CaMgZn2Al (space group I-4m2), -0.75% biaxial strain in the (001) plane; SOGGA; mean atomic volume 20.0 A^3/atom
RbLiCdSe2 (space group I-4m2); r2SCAN; mean atomic volume 27.1 A^3/atom
Ti-Ru compound Ti3Ru (space group P4/mmm); r2SCAN; mean atomic volume 15.8 A^3/atom
TiVB4 (space group Immm); PBEsol; mean atomic volume 8.0 A^3/atom
zirconium vanadium carbide ZrVC (space group C2/m); PBEsol; mean atomic volume 13.6 A^3/atom
FrInSe2 (space group R-3m); r2SCAN+D3(BJ)-ATM; mean atomic volume 31.0 A^3/atom
ordered MgP0.5Sb1.5 (space group Cmc21); LDA; mean atomic volume 30.3 A^3/atom
Nb6RhPt (space group Pm-3); PET-OMAD-S (machine-learned potential); mean atomic volume 16.8 A^3/atom
MnGa4 (space group Im-3m), -1% biaxial strain in the (001) plane; r2SCAN+rVV10; mean atomic volume 16.9 A^3/atom
KBiTeSe (space group R3m); r2SCAN; mean atomic volume 33.8 A^3/atom
sodium silver chloride NaAg2Cl3 (space group I4/mmm); r2SCAN; mean atomic volume 21.5 A^3/atom
molybdenum tin platinum selenide MoSnPt2Se8 (space group P2/m); optB88-vdW; mean atomic volume 23.3 A^3/atom
Ta2Pb (space group I4/mmm); PET-MAD-S 1.6 (machine-learned potential); mean atomic volume 19.8 A^3/atom
wurtzite zinc telluride (space group P63mc); r2SCAN; mean atomic volume 28.6 A^3/atom [lab value: volume = 27.59 Å³/atom (diffraction)]
Ti-Mo compound TiMo2 (space group Fd-3m); BLYP; mean atomic volume 17.6 A^3/atom
Ga4N3As (space group P3m1), -1.5% biaxial strain in the (10-10) plane; r2SCAN; mean atomic volume 13.5 A^3/atom
Fe2Si (diiron silicide) (space group P-3m1), +1% biaxial strain in the (0001) plane; HSE06 (remark: doubtful: the cells may be in different spin or electronic states, so their differences needn't come from the stated change); mean atomic volume 12.1 A^3/atom
RbRuF6 (space group R-3m); PBEsol; mean atomic volume 16.7 A^3/atom
Hf-Ta-Pt compound Hf3TaPt8 (space group Immm); PBEsol; mean atomic volume 16.6 A^3/atom
indium aluminum nitride InAl2N3 (space group I-4m2), -3% uniaxial strain along [110]; PBEsol; mean atomic volume 11.9 A^3/atom
Ti-Nb-Ni compound TiNb2Ni3 (space group P4/mmm); BEEF-vdW; mean atomic volume 14.1 A^3/atom
Ir-Pd-In-Ga compound Ir4Pd2In5Ga (space group I4/mmm); PBEsol; mean atomic volume 16.3 A^3/atom
MgLaZnIn2 (space group I4mm); AM05; mean atomic volume 23.7 A^3/atom
CaO2 (calcium peroxide) (space group Cmcm); PBEsol; mean atomic volume 13.9 A^3/atom
La-Y-Pt compound LaYPt2 (space group Amm2), +0.8% biaxial strain in the (001) plane; r2SCAN; mean atomic volume 23.9 A^3/atom
Ni-Cu compound Ni7Cu (space group Fm-3m); r2SCAN; mean atomic volume 10.6 A^3/atom
Si3As4 (space group Fd-3m); HSE06; mean atomic volume 19.6 A^3/atom
hexagonal yttrium disilicide, +3.6% uniaxial strain along [1-100]; HISS; mean atomic volume 18.7 A^3/atom [lab value: unstrained YSi2 (P6/mmm): volume = 17.71 Å³/atom (diffraction)]
D03 Mn3Ga (space group Fm-3m); r2SCAN (remark: not the ground state; doubtful); mean atomic volume 13.1 A^3/atom
RbOsF6 (space group R-3m); HSE12; mean atomic volume 17.6 A^3/atom
Ta-Ag-Cu compound TaAg2Cu3 (space group P4mm), at 16 GPa; LDA; mean atomic volume 12.7 A^3/atom
Ba2SeSI2 (space group C2); PET-OMat-S (machine-learned potential); mean atomic volume 40.0 A^3/atom